Simulation summary

monoclinic AuAg₂RbS₂ (No. 12), ordering with C2/m symmetry, 33% of pairs unlike / MACE-MPA-0 (machine-learned potential) / ΔE_f -0.45 eV per atom
Co2N (P-31m) / PET-OMat-S (machine-learned potential) / volume 9.0 Å³/atom [observed: Co2N (Pnnm): volume = 9.52 Å³/atom (diffraction)]
trigonal SiP₄Se₇ (No. 164) / r2SCAN+rVV10 / volume 20.7 Å³/atom
Ba2ZnS3 (Pnma), +1.6% biaxial strain in the (001) plane / PBEsol / orientationally averaged effective hole mass (harmonic average) 0.697 m_e / strain energy per atom 3.312 meV/atom / average in-plane stress (σ_xx + σ_yy)/2 (tensile > 0) 1.259 GPa
tetragonal Pd₂Ni₂Fe₇Cu₃ (No. 99) / SevenNet-0 (machine-learned potential) / Hill-averaged shear modulus G_H 50.58 GPa / Hill-averaged Young's modulus 138.1 GPa / elastic modulus C11 318.9 GPa / elastic modulus C12 76.57 GPa / elastic modulus C13 119.8 GPa / elastic modulus C33 263.9 GPa
BaSrSTe (R3m) / LDA / volume 32.9 Å³/atom
AuCuBi2O2S2 (P-4m2) / rev-vdW-DF2 / ΔE_f -0.70 eV per atom
tetragonal Bi₂Sr₅OS (No. 123) / PBEsol / electron effective mass 0.18 m_e
tetragonal PbCo₂Mg₂ (No. 127) / HSE06 (remark: doubtful: the cell isn't fully relaxed) / volume 18.8 Å³/atom
Cu2AlBO4 (I-4) / HSE06 / theoretical band gap 2.15 eV
monoclinic ordered NaAl₀.₅Ga₀.₅Te₂ (No. 7) / PBEsol / volume 33.0 Å³/atom
monoclinic C₂₀H₈Se₂ (No. 14) / rVV10 / volume 10.8 Å³/atom
rhombohedral MnV₃Zn₂O₈ (No. 166), under biaxial strain of -0.75% in the (0001) plane / PBEsol / cell length a 5.778 Å / c-axis lattice parameter 14.97 Å / calculated density 5.370 g/cc / mean nearest-neighbour distance 1.964 Å / distance from vanadium to the closest atom in its first coordination shell 1.994 Å / distance from vanadium to the furthest atom in its first coordination sphere 2.004 Å
cubic antiperovskite SnBa₃O, at p = 4 GPa / MACE-MPA-0 (machine-learned potential) / volume 30.6 Å³/atom [observed: SnBa3O (Pm-3m) at ambient pressure: volume = 32.34 Å³/atom (diffraction)]
tetragonal PbGe₉ (No. 119), under biaxial strain of -0.5% in the (100) plane / MACE-MPA-0 (machine-learned potential) / volume 24.8 Å³/atom
tetragonal SnPt₆Co (No. 123), (001) in-plane biaxial strain of +2%, no out-of-plane cell relaxation / PBEsol / net magnetization 0.46 Bohr magnetons per atom